Formula; Space group; Case; Method; Remark; Result; measured
F8 La1 Mn2; I-42m, #121; -; PBE+U; -; formation enthalpy -3.41 eV atom⁻¹; -
B2 RuSi; -; -; DFT-PBEsol; without LO-TO splitting; highest Γ-point phonon frequency 240 cm-1; -
Ti2MoCN2; Imm2; -; optB86b-vdW; doubtful: it includes the strain energy of another functional's geometry; formation enthalpy -1.21 eV atom⁻¹; -
Ge3 Si2 Sn1; P3m1, #156; -0.8% biaxial strain in the (11-20) plane; PET-OMat-S (machine-learned potential); -; V/N 24.2 Å³/atom; -
Hf1 S2; P2_1/c, #14; -; DFT-PBE; -; V/N 20.2 Å³/atom; -
SrZn2Ag; P4/mmm; -; PET-OMat-S (machine-learned potential); without LO-TO splitting; highest Γ-point phonon frequency 180 cm-1; -
Co1 Ni3 Si8; C2/m, #12; -2% biaxial strain in the (100) plane; DFT (r2SCAN); -; computed VBM–CBM gap 0.00 eV; -
InGaSb2; C222; -; DFT (r2SCAN); -; "near-Fermi-level density of states (DOS, window half-width ≈ 0.2 eV) 0.366 states/eV per atom; mean Fermi velocity ⟨v_F⟩ 11.17 10⁵ m/s"; -
Ga1 Ge1 H1 Sr1; P3m1, #156; +2% biaxial strain in the (10-10) plane; PET-OMat-S+D3(BJ) (machine-learned potential); -; minimum optical phonon frequency ω_min at the Γ point (imaginary modes negative) 115.6 cm-1; -
C1 O6 Si1 Sr2; R32, #155; -; DFT-PBE; -; "density 3.263 g/cm³; mean nearest-neighbor separation 1.656 Å; length of lattice vector a 5.485 Å; c lattice constant 18.24 Å; average nearest-neighbor distance at the 6-coordinate Sr site 2.554 Å"; -
InGaAsSb; Pm; -; DFT-PBE; -; V/N 29.8 Å³/atom; -
Co1 Ru1; Cmme, #67; -; LAK; -; net magnetization 1.65 μB/atom; -
Co1 Cu1; Pmmn, #59; -; DFT-PBEsol; -; "near-Fermi-level density of states (DOS, window half-width ≈ 0.2 eV) 0.875 states/eV per atom; spin polarisation near the Fermi level -59.57 %; shear modulus (VRH average) 79.50 GPa; Hill-averaged Young's modulus 209.7 GPa; largest single-site spin moment (m_max) 1.476 Bohr magnetons; direction-averaged ω_p 5.937 eV"; -
PtRhAl4; P4/mmm; -; PET-MAD-S 1.6 (machine-learned potential); -; V/N 17.0 Å³/atom; -
B2 IrAl; -; -; revTPSS; -; mean Fermi velocity ⟨v_F⟩ 4.069 10⁵ m/s; -
Al2 Ga1 N3; P3m1, #156; -0.75% biaxial strain in the (10-10) plane; DFT-PBEsol; -; "c lattice constant 7.593 Å; density 4.300 g/cm³; mean nearest-neighbor separation 1.892 Å; minimum first-shell distance around N 1.878 Å; maximum distance from N to its first-shell neighbors 1.945 Å; relative change in the (10-10) interplanar spacing 0.477 %"; -
C2 Hf5 N3; R-3m, #166; +1.2% biaxial strain in the (0001) plane; LAK; -; near-Fermi-level density of states (DOS, window half-width ≈ 0.2 eV) 0.213 states/eV per atom; -
Hf1 O9 Sr3 Ti1 Zr1; Amm2, #38; at 3 GPa; rev-vdW-DF2; -; V/N 13.3 Å³/atom; -
InAlO3; P63/mmc; +2% biaxial strain in the (10-10) plane; DFT (r2SCAN); -; V/N 11.1 Å³/atom; -
ordered Na0.5Li0.5BaAs; P-62m, #189; +1.5% biaxial strain in the (10-10) plane; CHGNet 0.3.0 (machine-learned potential); -; "elastic strain energy 1.021 meV atom⁻¹; mean in-plane stress (negative in compression) 0.341 GPa"; -
Al1 Ga2 N3; P3m1, #156; at 6 GPa; HSE06@PBE; -; computed VBM–CBM gap 3.92 eV; Al1 Ga2 N3 (alloy, P63mc): band gap = 4.09 eV (film, photoluminescence peak)
As1 Co1 Cu1 Sb1; P3m1, #156; -; DFT-PBEsol; -; "near-Fermi-level density of states (DOS, window half-width ≈ 0.2 eV) 0.656 states/eV per atom; mean Fermi velocity ⟨v_F⟩ 4.557 10⁵ m/s"; -
TaWAl6; P-6m2; -; RPBE; -; near-Fermi-level density of states (DOS, window half-width ≈ 0.2 eV) 0.623 states/eV per atom; -
Ni1 Si4 Ti2 Zr1; Pm, #6; -; revPBE; -; V/N 15.9 Å³/atom; -